PW91 predicts that L10 TiRh (+2.4% (001) biaxial strain) has a volume per atom of 15.2 Å3/atom. As measured, unstrained TiRh (P4/mmm) has a volume of 14.95 Å³/atom (diffraction).
SevenNet-l3i5 (machine-learned potential) gives Pt6HgSn [R-3m] a lowest ω_opt(Γ) (< 0 if imaginary) of 38.32 cm-1.
GGA-PBEsol predicts that NiAuRuAl [Pmmm] (at 9 GPa) has a volume per atom of 12.9 Å3/atom.
SevenNet-0 (machine-learned potential) predicts that Pt2ReGa [Fm-3m] (remark: without LO-TO splitting) has a highest Γ-point phonon frequency of 81 cm-1.